Computed values

r²SCAN gives PbCuAsO₄ (space group P-1) a DOS effective mass md* of the conduction band of 0.82 m_e, an effective density of states for electrons at T = 300 K of 1.9e+19 per cm³, a splitting between the lowest and second-lowest conduction bands of 1.02 eV, an effective hole mass of 12 m_e, a density of states effective mass of holes of 12 m_e and a 300 K effective density of valence-band states NV of 1.1e+21 per cm³.
r²SCAN gives AgAuZn4 (space group C2/m) a λ_dip (reflectance) of 390 nm and a reflectance at the dip minimum of 70 %.
r²SCAN gives Sr2Ca2Pd15 (space group R-3m) an interband imaginary permittivity ε″ at 0.5 eV of 61, an interband imaginary permittivity ε″ at 0.75 eV of 53, an interband imaginary permittivity ε″ at 1 eV of 41, an interband imaginary permittivity ε″ at 1.25 eV of 29, an interband imaginary permittivity ε″ at 1.5 eV of 22 and an interband imaginary permittivity ε″ at 2 eV of 18.
r²SCAN predicts that MgSn(CO₃)₂ (space group R-3) has a bulk modulus (K) of 86.0 GPa.
r²SCAN gives YSbO4 (space group P-1) a first-order pressure coefficient of the electronic gap of 37.4 meV/GPa, a theoretical slope of Eg versus the natural logarithm of volume of -5.84 eV, a theoretical direct band gap deformation potential ∂Eg,dir/∂ln V of -6.05 eV and a bulk modulus (K) of 156 GPa.
r²SCAN predicts that Na₅Nd₄Si₄O₁₆F (space group I-4) has a stiffness coefficient c16 of 0.7 GPa.
r²SCAN+U+rVV10 gives monoclinic CrCl₃ a net spin moment of 0.75 μB/atom. In the lab, CrCl3 (rhombohedral low-temperature phase, R-3) shows a saturation moment per atom of 0.75 μB (in a saturating field, 2 K, magnetization).
r²SCAN+rVV10 gives Cs4ZnH6 (space group Cm) a cesium 5p occupation number per atom of 6.0, an occupied Cs 5p band centre relative to the VBM of -8.40 eV, a zinc 3d occupation number per atom of 10, an occupied Zn 3d band centre relative to the VBM of -5.70 eV, a hydrogen 1s occupation number per atom of 1.6 and an occupied H 1s band centre relative to the VBM of -1.41 eV.
r²SCAN predicts that Sr₃Ni₂Ga₃ (space group C2/m) has a mean Bader basin volume V_Bader of Sr of 20.9 Å³, a mean Bader basin volume V_Bader of Ni of 19.5 Å³ and a mean Bader basin volume V_Bader of Ga of 31.0 Å³.
r²SCAN predicts that Ti2MnIr2ZnAl2 (space group P-4m2) has a zinc 3d occupation number per atom of 9.9, an occupied Zn 3d band center relative to the Fermi level of -8.03 eV, an aluminum 3p occupation number per atom of 2.6 and an occupied Al 3p band center relative to the Fermi level of -3.84 eV.
r²SCAN+rVV10 gives Cs₃CePu₂Te₆ (space group C2/m) a spacing between the uppermost valence band and the next one of like spin of 0.13 eV and an absolute energy difference between the majority- and minority-spin VBMs of 0.83 eV.
r²SCAN predicts that YbPt3Ga2 (space group P6/mmm) has a mean Bader basin volume V_Bader of Yb of 16.6 Å³, a mean Bader basin volume V_Bader of Pt of 21.6 Å³ and a mean Bader basin volume V_Bader of Ga of 12.3 Å³.